When rock-salt SnTe (at a pressure of 2 GPa) is calculated with PW91, the volume per atom is 31.3 Å^3/atom. Measurements on SnTe (Fm-3m) at ambient pressure find a volume of 31.55 Å³/atom (diffraction).
When rutile GeO2 ((001) plane strained biaxially by -1%) is calculated with PBEsol, the volume per atom is 9.3 Å^3/atom. Experimentally, unstrained GeO2 (P42/mnm) has a volume of 9.20 Å³/atom (diffraction).